When beta-trisilicon tetranitride is calculated with the RPA on formation and cohesion (on r2SCAN's orbitals), the formation energy in the random phase approximation is -1.20 eV atom⁻¹ and the RPA cohesive energy is 5.84 eV atom⁻¹. In the lab, it shows a formation enthalpy of -828 kJ/mol (powder, 298.15 K, fluorine combustion calorimetry). In the lab, Si3N4 (hexagonal) shows a cohesive energy of 5.93 eV per atom (atomization energy from thermochemical data at 298 K).
We ran the RPA on formation and cohesion (on r2SCAN's orbitals) on orthorhombic RaBrCl in Pnma and found that its formation energy in the random phase approximation is -2.67 eV atom⁻¹ and its RPA cohesive energy is 3.90 eV atom⁻¹.
We ran the RPA on formation and cohesion (on r2SCAN's orbitals) on AlB2-type YB2 in P6/mmm and found that its formation energy in the random phase approximation is -0.65 eV atom⁻¹ and its RPA cohesive energy is 5.81 eV atom⁻¹.
We ran the RPA on formation and cohesion (on r2SCAN's orbitals) on monoclinic V5Se2S6 in C2/m and found that its formation energy in the random phase approximation is -1.01 eV atom⁻¹.
When monoclinic MnNiSi2 in P2_1/m is calculated with the RPA on formation and cohesion (on r2SCAN's orbitals) (remark: from α-Mn), the formation energy in the random phase approximation is -0.262 eV atom⁻¹.